{"compound": "chalcopyrite CuBSe2", "method": "r2SCAN+rVV10", "formation energy [eV atom⁻¹]": -0.19}
{"compound": "MgCoO3", "space_group": "Cmcm", "method": "r2SCAN", "formation energy [eV atom⁻¹]": -1.78}
{"compound": "hexagonal CoGa6Ge2", "space_group": "P-62m", "method": "r2SCAN", "formation energy [eV atom⁻¹]": 0.07}
{"compound": "trigonal Hf36C", "space_group": "P-3m1", "system": "non-spin-polarized", "method": "r2SCAN", "formation energy [eV atom⁻¹]": -0.06}
{"compound": "hexagonal Al3BC", "space_group": "P63cm", "method": "r2SCAN", "formation energy [eV atom⁻¹]": -0.20}
{"compound": "hexagonal SrAgP", "space_group": "P63/mmc", "method": "r2SCAN", "formation energy [eV atom⁻¹]": -0.89}
{"compound": "tetragonal Hf4C3N", "space_group": "I4/mmm", "method": "r2SCAN", "formation energy [eV atom⁻¹]": -1.35}
{"compound": "monoclinic SbSe2", "space_group": "C2/m", "method": "r2SCAN+rVV10", "formation energy [eV atom⁻¹]": -0.24}
{"compound": "orthorhombic ordered CdTe0.25Se0.75", "space_group": "Pmm2", "method": "r2SCAN", "formation energy [eV atom⁻¹]": -0.71}
{"compound": "hexagonal NdAu2Al3", "space_group": "P6/mmm", "method": "r2SCAN", "formation energy [eV atom⁻¹]": -0.69}
{"compound": "monoclinic InGa7Nb8O32", "space_group": "Cm", "method": "r2SCANh", "formation energy [eV atom⁻¹]": -2.57}
{"compound": "hexagonal V36Rh17PdC18", "space_group": "P-6m2", "method": "r2SCAN", "formation energy [eV atom⁻¹]": -0.54}
{"compound": "CuTeSe", "space_group": "P213", "method": "r2SCAN+rVV10", "formation energy [eV atom⁻¹]": -0.08}
{"compound": "tetragonal LaCoGe", "space_group": "P4/nmm", "method": "r2SCAN", "formation energy [eV atom⁻¹]": -0.60}
{"compound": "Cu16Cd7ZnO32", "space_group": "I-4", "method": "r2SCAN+U", "formation energy [eV atom⁻¹]": -0.84}
{"compound": "orthorhombic Ca3Ag3In8", "space_group": "Immm", "method": "r2SCAN", "formation energy [eV atom⁻¹]": -0.39}
{"compound": "tetragonal MnGaSi", "space_group": "I4/mmm", "method": "r2SCAN", "formation energy [eV atom⁻¹]": -0.11}
{"compound": "tetragonal Ba3Sc2O5F2", "space_group": "I4/mmm", "method": "r2SCAN", "formation energy [eV atom⁻¹]": -3.66}
{"compound": "triclinic Li24CuNb7O28", "space_group": "P1", "method": "r2SCAN", "formation energy [eV atom⁻¹]": -2.39}
{"compound": "monoclinic MnSnI4", "space_group": "C2/m", "method": "r2SCAN+U+rVV10", "formation energy [eV atom⁻¹]": -0.67}
{"compound": "triclinic Y16NiW7O48", "space_group": "P1", "method": "r2SCAN", "formation energy [eV atom⁻¹]": -3.17}
{"compound": "zinc-blende GaN", "space_group": "F-43m", "system": "no spin", "expt.": "GaN (P63mc): formation enthalpy = -130 kJ/mol, or -0.67 eV per atom (a quantity whose measured values have been debated)", "method": "r2SCAN", "formation energy [eV atom⁻¹]": -0.62}
{"compound": "antifluorite Be2C", "expt.": "formation enthalpy = -117.2 kJ/mol (298 K)", "method": "r2SCAN+rVV10", "formation energy [eV atom⁻¹]": -0.28}
{"compound": "orthorhombic MnAl6", "space_group": "Cmcm", "expt.": "formation enthalpy = -21.6 kcal/mol (298 K)", "method": "r2SCAN", "formation energy [eV atom⁻¹]": -0.12}
{"compound": "ScTi2N2", "space_group": "Immm", "method": "r2SCAN", "formation energy [eV atom⁻¹]": -1.70}
{"compound": "orthorhombic Ba2PtAu", "space_group": "Amm2", "method": "r2SCAN", "formation energy [eV atom⁻¹]": -0.83}
{"compound": "rhombohedral Sc7Al8WF48", "space_group": "R-3", "method": "r2SCAN", "formation energy [eV atom⁻¹]": -3.94}
{"compound": "tetragonal Ti4MoN4", "space_group": "I4/m", "method": "r2SCAN", "formation energy [eV atom⁻¹]": -1.63}
{"compound": "monoclinic Pd16PbSi15", "space_group": "Cm", "method": "r2SCAN", "formation energy [eV atom⁻¹]": -0.47}
{"compound": "V5SiC2", "space_group": "Cmcm", "method": "r2SCAN", "formation energy [eV atom⁻¹]": -0.60}
{"compound": "Nb2GeC MAX phase", "space_group": "P63/mmc", "method": "r2SCAN", "formation energy [eV atom⁻¹]": -0.60}
{"compound": "hexagonal NaLiBi", "space_group": "P-62m", "method": "r2SCAN+rVV10", "formation energy [eV atom⁻¹]": -0.49}